[r2SCAN meta-GGA] Zr4RuIr3 (space group I4/mmm): ρλ along the worst axis = 14.1 ×10⁻¹⁶ Ω m²
[r2SCAN meta-GGA] LaSc₂Ni₉ (space group No. 166): number of electrons in occupied 5d states per La atom = 2.7, band center ε_5d − EF of occupied La states = -2.92 eV, number of electrons in occupied 4f states per La atom = 0.3, band center ε_4f − EF of occupied La states = -1.91 eV, number of electrons in occupied 3d states per Sc atom = 1.9, band center ε_3d − EF of occupied Sc states = -2.39 eV
[r2SCAN meta-GGA] Ca₂MgAsP (space group No. 36): NN Mg–As separation = 2.58 Å, NN Mg–P separation = 2.63 Å, NN Ca–As separation = 2.92 Å
[r2SCAN meta-GGA] Sr₂Pd₆GaGe (space group No. 12): Bader partial charge averaged over Sr sites = 1.44 e, Bader partial charge averaged over Pd sites = -0.57 e, Bader partial charge averaged over Ga sites = 0.34 e, Bader partial charge averaged over Ge sites = 0.20 e
[r2SCAN+rVV10 shifted to the HSE06 gap] ordered SnTe₀.₂₅Se₀.₇₅ (space group No. 6): long-wavelength index of refraction = 4.03, clamped-ion dielectric permittivity ε(∞) = 16.2, index of refraction n for 589 nm light = 5.26, long-wavelength Δn = 0.233, birefringence value (Δn) at λ = 589 nm = 0.773, photon energy at which the direct absorption coefficient reaches 1 μm⁻¹ = 1.26 eV
[r2SCAN meta-GGA] MnRhTe (space group No. 216): magnetisation μ0M = 0.83 T, P(EF) = 65 %
[r2SCAN+U] layered LiFeO₂: dE_g/dP = -11.0 meV/GPa, calculated band-gap deformation potential dE_g/d ln V = 1.39 eV, calculated volume deformation potential of the minimum direct band gap = 1.14 eV, logarithmic volume derivative of the magnetic moment = 0.01, inverse volume compressibility = 127 GPa; vs experimental value: LiFeO2 (disordered rock salt, Fm-3m): bulk modulus = 152.8 GPa (300 K, synchrotron powder XRD)
[r2SCAN meta-GGA] YZnAl₂ (space group No. 63): shear modulus = 57.5 GPa, E = 140 GPa, Poisson's ratio = 0.22, density ρ = 4.48 g/cm3, inverse volume compressibility = 83.2 GPa, universal anisotropic index = 0.40
[r2SCAN+U] Sr₄NiSb₃O₁₂ (space group No. 229): logarithmic volume derivative of the magnetic moment = 0.14, inverse volume compressibility = 148 GPa
[r2SCAN+rVV10] antiperovskite Nd3SnN (space group Pm-3m): Nd 5d projected DOS at the Fermi level (states/eV per Nd atom) = 0.80, Sn 5s projected DOS at the Fermi level (states/eV per Sn atom) = 0.019, Sn 5p projected DOS at the Fermi level (states/eV per Sn atom) = 0.20, N 2p projected DOS at the Fermi level (states/eV per N atom) = 0.076
[r2SCAN shifted to the HSE06 gap + SOC] Bi2ZnS4 (space group C2/m): long-wavelength index of refraction = 3.31, clamped-ion dielectric permittivity ε(∞) = 11.0, index of refraction n for 589 nm light = 4.18, long-wavelength Δn = 0.370, birefringence value (Δn) at λ = 589 nm = 0.757, photon energy at which the direct absorption coefficient reaches 1 μm⁻¹ = 1.78 eV
[r2SCAN+U] AgMgMnCl₆ (space group No. 163): Cl quadrupolar coupling constant CQ (absolute value) = 23.3 MHz, highest Cl NQR frequency = 13.4 MHz
[r2SCAN meta-GGA] Ca2Ag5Al5 (space group Pmmm): imaginary part of the dielectric constant due to interband transitions at 3 eV = 12, imaginary part of the dielectric constant due to interband transitions at 5 eV = 4.8
[r2SCAN+rVV10] ZnSnBiSb (space group No. 160): unscreened intraband plasma energy = 1.99 eV, minimum principal-axis bare plasma energy ħω_p,min = 1.91 eV, lowest plasmon energy = 13.40 eV, solar absorptance αs (opaque) = 58 %, daylight transmission at 10 nm thickness = 32 %, width of the hyperbolic frequency range = 0.00 eV
[r2SCAN meta-GGA] HfCrRh₁₄ (space group No. 123): minimum Rh–Rh interatomic distance = 2.67 Å, NN Cr–Rh separation = 2.70 Å, NN Hf–Rh separation = 2.70 Å
[r2SCAN meta-GGA] LaRh₂Ge (space group No. 63): formation energy from the elements = -0.93 eV/atom